rVV10 predicts that In3AlS6 [Cm] (+1.2% shear strain between [100] and [010]) (remark: doubtful: the cells may differ in a second way, such as a distortion that only some of them made, so their differences needn't come from the stated change) has a softest optical mode frequency at q = 0 (negative if unstable) of 19.29 1/cm. AM05 gives hexagonal SrRh3Zn2 [P6/mmm, no. 191] a density of states within about 0.2 eV of the Fermi energy of 1.124 states/eV per atom. vdW-DF2 gives orthorhombic SrZn2O3 [Immm, no. 71] a conduction-band effective mass of 0.25 mₑ. r²SCAN gives rhombohedral YScAsTe [R3m, no. 160] a density of states within about 0.2 eV of the Fermi energy of 0.529 states/eV per atom, an average electron speed at the Fermi level of 3.602 10⁵ m/s, a direction-averaged ωp of 2.908 eV, an in-plane Drude plasma frequency of 3.413 eV, a Drude plasma energy ħω_p along the c axis of 1.440 eV and a directionally averaged resistivity–mean free path product of 23.09 10⁻¹⁶ Ω m². PET-OMat-S (machine-learned potential) gives tetragonal Y3Ru2Pt [P4/mmm, no. 123] a formation enthalpy of -0.61 eV per atom. r²SCAN predicts that monoclinic AgBTe2 [C2/m, no. 12] has a crystallographic density Dx of 6.232 g/cc, a mean NN distance of 2.262 Å, a cell length a of 11.48 Å, a cell length b of 8.218 Å, a cell length c of 4.309 Å and an angle β between the conventional lattice vectors a and c of 101.5 °. PBEsol gives orthorhombic Ca2Ag2Al [Immm, no. 71] a mean atomic volume of 23.3 Å^3/atom. r²SCAN predicts that rhombohedral SbAlO3 [R3m, no. 160] has a cell length a of 5.397 Å, a cell length c of 6.789 Å, a crystallographic density Dx of 5.723 g/cc, a mean NN distance of 1.890 Å and an average distance between Al and its 6 nearest neighbours of 1.944 Å. optB88-vdW gives trigonal In3BN3P [P3m1, no. 156] (+1% biaxial strain in the (11-20) plane) a strain energy per atom of 2.356 meV atom⁻¹ and an average in-plane stress (σxx + σyy)/2 (tensile > 0) of 2.479 GPa. LDA gives orthorhombic Nb3Ru [Immm, no. 71] a density of states within about 0.2 eV of the Fermi energy of 0.603 states/eV per atom and an average electron speed at the Fermi level of 5.290 10⁵ m/s. LAK gives CrMn2Ni [P4/mmm] (-0.75% uniaxial strain along [100]) a density of states within about 0.2 eV of the Fermi energy of 1.143 states/eV per atom, an average electron speed at the Fermi level of 2.021 10⁵ m/s, a spin polarisation near the Fermi level of 6.77 % and a maximum local spin moment of 3.609 Bohr magnetons. PBEsol gives orthorhombic FrAuS [Cmcm, no. 63] a computed Eg^dir of 1.248 eV. PBEsol predicts that cubic PdMn7 [Fm-3m, no. 225] (-2% biaxial strain in the (001) plane) (remark: doubtful) has a density of states within about 0.2 eV of the Fermi energy of 1.160 states/eV per atom, a spin polarisation near the Fermi level of -0.42 %, a maximum local spin moment of 1.837 Bohr magnetons, a strain energy per atom of -23.25 meV atom⁻¹ and an average in-plane stress (σxx + σyy)/2 (tensile > 0) of -10.19 GPa. PBEsol gives orthorhombic ScIrGa2 [Cmcm, no. 63] (at 6 GPa) (remark: without LO-TO splitting) a highest optical phonon frequency at Γ of 255 1/cm. rMS-RPBEl predicts that cubic Hf2WPt [Fm-3m, no. 225] has a density of states within about 0.2 eV of the Fermi energy of 0.264 states/eV per atom and an average electron speed at the Fermi level of 4.309 10⁵ m/s. HSE06 predicts that tetragonal ZnIn2ZrN4 [I-4, no. 82] has a mean atomic volume of 14.6 Å^3/atom. PBEsol+DMFT gives V3W5 [Im-3m] a largest local d moment surviving at long times in the paramagnet of 0.073 Bohr magnetons, a maximum equal-time d-shell moment of 1.780 Bohr magnetons and a mass enhancement factor of 1.090. rVV10 predicts that Zr2TiS2Se4 [P-3m1] has a density of states within about 0.2 eV of the Fermi energy of 0.238 states/eV per atom, a Hill-averaged shear modulus GH of 22.62 GPa, a Young's modulus (Voigt–Reuss–Hill average) of 56.35 GPa, a second-order elastic constant C11 of 107.5 GPa, a second-order elastic constant C12 of 24.78 GPa and a second-order elastic constant C13 of 13.72 GPa. r²SCAN predicts that tetragonal HfPdAl2 [P4/mmm, no. 123] has an electrical resistivity at 300 K of 12.7 μΩ-cm. r²SCAN gives monoclinic NbCo [P2/m, no. 10] (remark: without LO-TO splitting) a highest optical phonon frequency at Γ of 239 1/cm. GW (G₀W₀@r2SCAN) gives NiAs-type MgTe [P63/mmc] (+1.5% biaxial strain in the (0001) plane, other dimensions held) a computed Eg^dir of 2.936 eV. As measured, unstrained MgTe (F-43m) has a band gap of 3.6 eV. r²SCAN predicts that LaY2NC2 [P-3m1] (+2% biaxial strain in the (0001) plane, other dimensions held) has a mean NN distance of 2.586 Å, a minimum first-shell coordination distance d_min of Y of 2.534 Å and a largest Y–ligand distance in the first coordination shell of 2.605 Å. HSE06 gives rhombohedral AgIrS2 [R-3m, no. 166] a mean atomic volume of 19.7 Å^3/atom. r²SCAN gives hexagonal IrPdGe [P-62m, no. 189] a density of states within about 0.2 eV of the Fermi energy of 0.590 states/eV per atom.